Simulation summary

Within DFT (r2SCAN), Cu3AgSn2S4Se2 [P1, triclinic] is found to have an E_form of -0.37 eV/atom. Within rVV10, Br substituting for Se (next to 1 Mo and 2 W) in W2TiMoSe8 [Pmm2] (1 in 16) is found to have a near-Fermi-level density of states (DOS, window half-width ≈ 0.4 eV) of 0.421 states/eV per atom. Within HISS+SOC, the (001) facet of Sr2Pb [Pnma, orthorhombic] (film 10.1 angstroms in thickness) (remark: doubtful: the k-points may have missed a band edge, or a crossing of bands) is found to have an E_vac − E_CBM of 2.54 eV. P-site S (SP) in CaFeIrP2 [I-4m2, tetragonal] (substitution level 1/10) was studied in r²SCAN+SOC (remark: doubtful: the cells may differ in a second way, such as a distortion that only some of them made, so their differences needn't come from the stated change), where its energy of substitution equals 0.68 eV. SmCoIn5 [P4/mmm] was studied in BEEF-vdW (remark: not the ground state), where its near-Fermi-level density of states (DOS, window half-width ≈ 0.4 eV) equals 1.253 states/eV per atom, its spin polarisation in the vicinity of the Fermi level equals 64.73 % and its largest local magnetic moment (spin contribution) equals 5.476 μ_B. Within hybrid DFT (HSE06), La6CSb2 [Fm-3m] (remark: doubtful: it includes the strain energy of another functional's geometry) is found to have an E_form of -0.64 eV/atom. Se-site Cl (ClSe) (next to 1 Cd and 3 Zn) in CdZnSe2 [C2, monoclinic] (substitution level 1/18) was studied in DFT-PBEsol, where its calculated largest gap near E_F equals 0.697 eV and its calculated ε(lowest unoccupied) − ε(highest occupied) equals 0.000 eV. When undoped CdZnSe2 (alloy, F-43m) is measured, the band gap is 2.1 eV (experimental value quoted from Adachi's 2009 compilation). SnSbTe3 [P21/m] was studied in rVV10, where its lowest zone-center optical phonon frequency (negative if imaginary) equals 33.33 cm-1. The (11-20) facet of Zn2STe [R3m, rhombohedral] (film 6.1 angstroms in thickness) was studied in DFT (r2SCAN), where its VBM depth below vacuum equals 5.76 eV. Within DD-RSH-CAM, K3ScH6 [C2/m, monoclinic] is found to have a calculated band gap of 6.15 eV. Within EAM (force field), the (100) facet of WFePt2 [I4/mmm, tetragonal] (film 7.5 angstroms in thickness) is found to have an E_surf of 2.48 J/m². Within DFT-PBEsol, a film, in (100) orientation, of AgCu7 (thickness ~7 Å, Ti replacing the outermost Ag atoms) is found to have an electron work function of 4.53 eV.